Calculated properties

According to PET-OMat-S (machine-learned potential), SrPd$_{2}$Ge$_{2}$ (space group I4/mmm) has a ΔH$_{f}$ of -0.71 eV/atom.

According to DFT-LDA, fcc Ni has an average volume per atom of 10.0 Å³ per atom. When it is measured, the volume is 10.94 Å³/atom (293 K, diffraction).

At the rev-vdW-DF2 level, SnGe$_{3}$S$_{2}$Te$_{2}$ (space group Pm) (remark: doubtful) shows a m$_{e}$* of 0.28 mₑ.

According to PBE+SOC, NbWMo$_{6}$ (space group Pmmm) (superlattice with a 1 + 1 repeat) has a near-Fermi-level density of states (DOS, window half-width ≈ 0.4 eV) of 0.541 states/eV per atom.